- BaVCoP₂ [I4̄m2], 3 GPa: PBEsol electronic DOS in a window of about ±0.2 eV centered on the Fermi energy 0.881 states/eV per atom, spin polarisation near the Fermi level 28.75 %, largest atomic spin magnetic moment 0.334 μ_B
- SrCu₂GeSb₂ [P3̄m1], +1% equibiaxial strain in (0001): PBEsol electronic DOS in a window of about ±0.2 eV centered on the Fermi energy 0.151 states/eV per atom, strain-induced change in total energy 1.691 meV/atom, average in-plane stress (tensile positive) 1.224 GPa
- ZrRuSi [P6̄2m]: PBEsol electronic DOS in a window of about ±0.2 eV centered on the Fermi energy 0.450 states/eV per atom
- LaFe₂Ga [P6₃/mmc], cell parameters taken from LaFe₂Si: LAK electronic DOS in a window of about ±0.2 eV centered on the Fermi energy 0.633 states/eV per atom, spin polarisation near the Fermi level 8.13 %, largest atomic spin magnetic moment 2.552 μ_B
- MgPtGa [P63/mmc]: SCAN+rVV10 electronic DOS in a window of about ±0.2 eV centered on the Fermi energy 0.289 states/eV per atom, E − E(I4mm) -102.6 meV/atom
- IrAu₇ [Fm3̄m]: PBEsol electronic DOS in a window of about ±0.2 eV centered on the Fermi energy 0.578 states/eV per atom, Hill-averaged shear modulus GH 19.79 GPa, Young's modulus E in the Hill approximation 57.42 GPa, elastic stiffness coefficient c11 207.0 GPa, elastic stiffness coefficient c12 189.5 GPa, elastic stiffness coefficient c44 33.83 GPa
- WMoRu₅Ag [Amm2], +2.4% biaxial strain in (001), no Poisson relaxation: WC (remark: doubtful: the average over energy may be far from the value at the Fermi level itself, and can even change the other way) electronic DOS in a window of about ±0.2 eV centered on the Fermi energy 0.878 states/eV per atom
- Sn₂C₃Si₃ [Amm2]: PBEsol electronic DOS in a window of about ±0.2 eV centered on the Fermi energy 0.324 states/eV per atom
- Mg3La3Pt2Pd [P-62m]: PBEsol+SOC electronic DOS in a window of about ±0.2 eV centered on the Fermi energy 0.748 states/eV per atom
- TaTi₂ [Fd3̄m]: r²SCAN electronic DOS in a window of about ±0.2 eV centered on the Fermi energy 1.368 states/eV per atom, spin polarisation near the Fermi level -13.32 %, Hill-averaged shear modulus GH 10.82 GPa, Young's modulus E in the Hill approximation 31.63 GPa, elastic stiffness coefficient c11 180.9 GPa, elastic stiffness coefficient c12 117.1 GPa
- KAg₃S₂ [R3̄m]: r2SCAN-L electronic DOS in a window of about ±0.2 eV centered on the Fermi energy 0.085 states/eV per atom
- SmScSi [I4/mmm], cell parameters taken from LuScSi: PBEsol electronic DOS in a window of about ±0.2 eV centered on the Fermi energy 3.798 states/eV per atom, spin polarisation near the Fermi level 89.51 %, largest atomic spin magnetic moment 5.454 μ_B
- Co₃CuAl₄ [P4/mmm], +1.2% strain applied along the [100] axis: AM05 electronic DOS in a window of about ±0.2 eV centered on the Fermi energy 0.415 states/eV per atom
- InAl4N2As3 [I-4m2]: optB86b-vdW electronic DOS in a window of about ±0.2 eV centered on the Fermi energy 0.128 states/eV per atom
- Hf3Nb3Pt2 [Pmm2]: r²SCAN electronic DOS in a window of about ±0.2 eV centered on the Fermi energy 0.587 states/eV per atom, Hill-averaged shear modulus GH 89.50 GPa, Young's modulus E in the Hill approximation 231.2 GPa, Poisson's ratio (Voigt–Reuss–Hill average) 0.292, longitudinal sound speed in the polycrystalline material 4.721 km s⁻¹, polycrystalline transverse sound velocity 2.559 km s⁻¹
- AgZn5 [P-62m]: PBEsol+D3(BJ) electronic DOS in a window of about ±0.2 eV centered on the Fermi energy 0.161 states/eV per atom
- WNi₅Al₄ [P4/mmm], -3% equibiaxial strain in (001): PBEsol electronic DOS in a window of about ±0.2 eV centered on the Fermi energy 0.579 states/eV per atom, average in-plane stress (tensile positive) -4.988 GPa
- dizirconium silicide [I4/mmm]: r2SCAN+D3(BJ) electronic DOS in a window of about ±0.2 eV centered on the Fermi energy 0.559 states/eV per atom, E − E(I4/mcm) 101.2 meV/atom
- RhPt₅Ru₄ [P4/mmm]: PBEsol (remark: doubtful) electronic DOS in a window of about ±0.2 eV centered on the Fermi energy 1.375 states/eV per atom
- HfNbS₄ [P2/m]: MS-B86bl electronic DOS in a window of about ±0.2 eV centered on the Fermi energy 0.392 states/eV per atom
- La2NiCu [Amm2], +2.25% shear strain between [100] and [001]: PBEsol electronic DOS in a window of about ±0.2 eV centered on the Fermi energy 0.991 states/eV per atom, Fermi velocity averaged over the Fermi surface 2.913 10⁵ m/s, strain-induced change in total energy 0.458 meV/atom, σ_shear 0.311 GPa
- barium iron tantalate [P4/mmm], +1.6% biaxial strain in (001), no Poisson relaxation: PBEsol (remark: not the ground state) electronic DOS in a window of about ±0.2 eV centered on the Fermi energy 0.248 states/eV per atom, spin polarisation near the Fermi level -50.49 %, largest atomic spin magnetic moment 3.455 μ_B, strain-induced change in total energy 7.851 meV/atom, average in-plane stress (tensile positive) 6.038 GPa
- Pd₂Ga [C2/m]: PBEsol electronic DOS in a window of about ±0.2 eV centered on the Fermi energy 0.279 states/eV per atom, Hill-averaged shear modulus GH 49.39 GPa, Young's modulus E in the Hill approximation 135.4 GPa, Poisson's ratio (Voigt–Reuss–Hill average) 0.370, longitudinal sound speed in the polycrystalline material 4.700 km s⁻¹, polycrystalline transverse sound velocity 2.133 km s⁻¹
- Co2RhNi2Al5 [Amm2]: r²SCAN electronic DOS in a window of about ±0.2 eV centered on the Fermi energy 0.497 states/eV per atom
- Ni₃In₂Se₂ [R3̄m], +2% biaxial strain in (0001), no Poisson relaxation: PBEsol electronic DOS in a window of about ±0.2 eV centered on the Fermi energy 0.567 states/eV per atom, strain-induced change in total energy 7.454 meV/atom, average in-plane stress (tensile positive) 3.506 GPa
- Hf₃SSeTe₄ [P3m1], -1.6% equibiaxial strain in (0001): mTASK electronic DOS in a window of about ±0.2 eV centered on the Fermi energy 0.114 states/eV per atom
- Ru₃Ni₂Co₂ [R3̄m]: r²SCAN electronic DOS in a window of about ±0.2 eV centered on the Fermi energy 1.103 states/eV per atom, spin polarisation near the Fermi level -45.13 %, largest atomic spin magnetic moment 1.902 μ_B
- ScZrP₂ [R3̄m]: r²SCAN electronic DOS in a window of about ±0.2 eV centered on the Fermi energy 0.374 states/eV per atom, Fermi velocity averaged over the Fermi surface 6.397 10⁵ m/s, Hill-averaged shear modulus GH 77.82 GPa, Young's modulus E in the Hill approximation 192.2 GPa, elastic stiffness coefficient c11 220.8 GPa, elastic stiffness coefficient c12 61.00 GPa
- RuPt4Zn [P4/mmm]: LDA electronic DOS in a window of about ±0.2 eV centered on the Fermi energy 0.831 states/eV per atom
- MoPtCo [P2₁/m]: HSEsol electronic DOS in a window of about ±0.2 eV centered on the Fermi energy 0.490 states/eV per atom, spin polarisation near the Fermi level -19.29 %, largest atomic spin magnetic moment 1.887 μ_B
- bcc iron, -0.8% strain applied along the [111] axis: LDA+SOC electronic DOS in a window of about ±0.2 eV centered on the Fermi energy 1.025 states/eV per atom, largest atomic spin magnetic moment 1.995 μ_B, maximum absolute local orbital moment 0.046 μ_B; vs observed: unstrained Fe (Im-3m): ordered moment 2.2 μB (for Fe, by neutron scattering)
- Au₅Cd₄ [I4/mmm]: OFR2 electronic DOS in a window of about ±0.2 eV centered on the Fermi energy 0.297 states/eV per atom